crystal  space group  case  theory  remark  result  lab value
orthorhombic VCaO3  -  -  HSE06, on the structure from r²SCAN+U  -  electronic permittivity 5.79  -
tetragonal WBO4  I41/amd  temperature: 300, grain: 20  r²SCAN+U  without scattering by spins  lattice thermal conductivity in its best direction at 300 K by the Boltzmann equation in r2SCAN+U 57.57 W/(m K); mean lattice thermal conductivity with one isotope of each element at 300 K by the Boltzmann equation in r2SCAN+U 46.15 W/(m K); lattice thermal conductivity along a at 300 K by the Boltzmann equation in r2SCAN+U 39.42 W/(m K); lattice thermal conductivity along b at 300 K by the Boltzmann equation in r2SCAN+U 39.42 W/(m K); lattice thermal conductivity along c at 300 K by the Boltzmann equation in r2SCAN+U 57.57 W/(m K)  -
Y3Al5Si  P-62m  spin-orbit: if heavy  anisotropic Eliashberg theory in r²SCAN  -  superconducting temperature by anisotropic Eliashberg theory in r2SCAN, with any correction for spin-orbit coupling 0.0 K  -
La3MgBi5  P63/mcm  -  DFT-r2SCAN  -  bulk modulus 54 GPa  -
orthorhombic Ir2RuLaB2  Cmmm  -  a learned potential, on a structure that the potential relaxed and DFT didn't  -  volume by a learned potential, on a structure that it relaxed and DFT didn't 13.53 Å³ per atom; formation energy by a learned potential, on a structure that it relaxed and DFT didn't -0.605 eV per atom; energy above rivals by a learned potential, on a structure that it relaxed and DFT didn't 21 meV per atom  -
orthorhombic Sn2TiZn3N6  Pmc21  -  r²SCAN with the gap of HSE06, with independent particles  -  film's extinction coefficient k at 193 nm 1.45; film's refractive index n at 193 nm 2.49  -
rhombohedral HfSc2B6  R-3m  -  r²SCAN+rVV10  -  shear modulus 228 GPa; Young's modulus 507 GPa  -
orthorhombic ordered Cs0.5K0.5InSb4  Pmn21  -  perturbation theory (r²SCAN)  -  electronic permittivity, as AMSET was given it 10.7  -
W2ReC3  P63/mmc  (20-23) surface  DFT-r2SCAN  -  surface energy 3.70 J/m2  -
trigonal Si8BC8P  P3m1  -  r²SCAN+rVV10  -  shear modulus 193 GPa; Young's modulus 449 GPa  -
cubic MnMgRb2F6  Fm-3m  -  r²SCAN+U  -  bulk modulus 74 GPa  -
calcite-type ScBO3  R-3c  temperature: 300  DFT-HSE06  -  lattice thermal conductivity in its best direction at 300 K by the Boltzmann equation in HSE06 18.81 W/(m K); mean lattice thermal conductivity with one isotope of each element at 300 K by the Boltzmann equation in HSE06 18.66 W/(m K); share of the heat-carrying phonons' scattering that is by four-phonon collisions at 300 K by the Boltzmann equation in HSE06 4.6 %; free path beyond which half of the heat is carried at 300 K by the Boltzmann equation in HSE06 31.8 nm; lattice thermal conductivity along a at 300 K by the Boltzmann equation in HSE06 18.81 W/(m K); lattice thermal conductivity along b at 300 K by the Boltzmann equation in HSE06 18.81 W/(m K)  thermal conductivity 23 W/(m K) (along c, 300 K, absolute steady-state longitudinal heat flow)
monoclinic CaAl4O7 (calcium dialuminate)  C2/c  -  DFT-r2SCAN  without LO-TO splitting  highest zone-center phonon frequency 945 cm-1  -
tetragonal Be3Au4  I4/mmm  -  DFT-r2SCAN  -  bulk modulus 148 GPa  -
rhombohedral SiPF7(10-14) slab  R3m  -  r²SCAN+rVV10  -  surface energy 0.10 J/m2  -
InSbS4  P2/m  -  DFT-HSE06  -  calculated least direct gap 1.48 eV  -